First-principles data

Crystal, Space group, Case, Theory, Remark, Result, measured
TeSe2, R-3m, "sheet, 2 layers", DFT (LDA), -, theoretical minimum vertical band gap 0.708 eV, -
WMoS3Se, P2/m, "sheet, 2 layers", DFT (LDA), -, theoretical minimum vertical band gap 1.548 eV, -
barium chromate (BaCrO4), I41/amd, "(110) face, 5.6 Å thick layer", hybrid DFT (HSE06), -, theoretical minimum vertical band gap 4.382 eV, bulk BaCrO4 (Pnma): band gap 2.63 eV
MgHfPt2Sb2(110) slab, I-42d, 4.5 Å thick layer, DFT (r2SCAN), -, theoretical minimum vertical band gap 0.306 eV, -
Al5AsSb4(100) slab, Imm2, 8.6 Å thick layer, HSE12s+SOC, -, theoretical minimum vertical band gap 1.329 eV, -
SiP, R-3m, "sheet, 2 layers", mTASK, -, theoretical minimum vertical band gap 3.163 eV, bulk SiP (Cmc21): band gap 1.71 eV
B4PAs2Sb, Cm, -, DFT (r2SCAN), -, theoretical minimum vertical band gap 1.287 eV, -
monocalcium aluminate (CaAl2O4), P21/m, -, hybrid DFT (HSE06), -, theoretical minimum vertical band gap 6.901 eV, -
Al3AsSb2, I-4m2, -, TASK, -, theoretical minimum vertical band gap 2.008 eV, -
W2MoS6, Cm, "sheet, 2 layers", rev-vdW-DF2, -, theoretical minimum vertical band gap 1.323 eV, -
ScBiS3(100) slab, P21/m, 6.1 Å thick layer, DFT (r2SCAN), -, theoretical minimum vertical band gap 2.087 eV, -
Si3C2Ge(100) slab, Pmn21, 6.2 Å thick layer, hybrid DFT (HSE06), -, theoretical minimum vertical band gap 0.987 eV, -
BaIn2Te4, P4/nbm, -, hybrid DFT (HSE06), -, theoretical minimum vertical band gap 1.631 eV, -
Cs4KH5, -, "film with its surfaces parallel to the (11-20) planes, roughly 9 angstroms thick, using the ordered phase's crystallographic axes, outermost cesium atoms replaced by rubidium", hybrid DFT (HSE06), -, theoretical minimum vertical band gap 3.133 eV, -
SrIn2I4(110) slab, C2/m, 13.3 Å thick layer, hybrid DFT (HSE06), -, theoretical minimum vertical band gap 3.396 eV, -
Cd2ZnSe3, Cmc21, -, HSE12, -, theoretical minimum vertical band gap 2.060 eV, "Cd2ZnSe3 (alloy, P63mc): band gap 1.99 eV (295 K, photoluminescence)"
Cu2GeSe3, Cmc21, "(100) surface, 11.7 Å film", hybrid DFT (HSE06), -, theoretical minimum vertical band gap 1.373 eV, bulk Cu2GeSe3 (Imm2): band gap 0.78 eV (direct)
PbSnTe2, R3m, -, hybrid DFT (HSE06), -, theoretical minimum vertical band gap 1.372 eV, -
FrCuO, Cmcm, "(100) surface, 9.1 Å film", MS0, -, theoretical minimum vertical band gap 0.905 eV, -
AcFBrI, R3m, "2D form, layer count 1", optB86b-vdW, -, theoretical minimum vertical band gap 3.653 eV, -
ScSeS(010) slab, P-1, 9.6 Å thick layer, DFT (r2SCAN), -, theoretical minimum vertical band gap 1.903 eV, -
wolframite-type GaTaO4, P2/c, -, optB86b-vdW, -, theoretical minimum vertical band gap 3.752 eV, -
CsAlH2, Cmcm, -, hybrid DFT (HSE06), -, theoretical minimum vertical band gap 1.401 eV; hole eff. mass (directional harmonic avg.) 0.339 m0, -
titanium disulfide (TiS2), P63mc, "2D form, 3L", HSE06+D3, -, theoretical minimum vertical band gap 1.051 eV, -
Rb2NaP(10-10) slab, P63/mmc, 13.7 Å thick layer, sX-LDA, doubtful: the gap is so narrow that the bands may be crossed or inverted, theoretical minimum vertical band gap 0.137 eV, -
Ga2PAs, P21/m, -, WC, -, theoretical minimum vertical band gap 0.354 eV, "GaP0.5As0.5 (alloy, F-43m): smallest direct gap 2.04 eV (polycrystal, 1e+17 carriers per cm³, 300 K, electroreflectance)"
BeCN2, -, "(100) film, about 9 Å thick (on the ordered crystal's own axes), with Si for the outermost C", hybrid DFT (HSE06), -, theoretical minimum vertical band gap 1.296 eV, -
CsLaTe2(11-20) slab, R-3m, 7.0 Å thick layer, HSEsol, -, theoretical minimum vertical band gap 1.814 eV, -
In2PAs(100) slab, Pca21, 3.6 Å thick layer, GAM, -, theoretical minimum vertical band gap 2.021 eV, -
Ti2Te3(010) slab, C2/m, 5.6 Å thick layer, HSE12s, doubtful, theoretical minimum vertical band gap 0.225 eV, -
BaLa2SnO6(001) slab, P21/c, 17.4 Å thick layer, HISS, -, theoretical minimum vertical band gap 4.413 eV, -
Ag2SnS2Te, Cmc21, "(100) surface, 18.4 Å film", hybrid DFT (HSE06), -, theoretical minimum vertical band gap 1.630 eV, -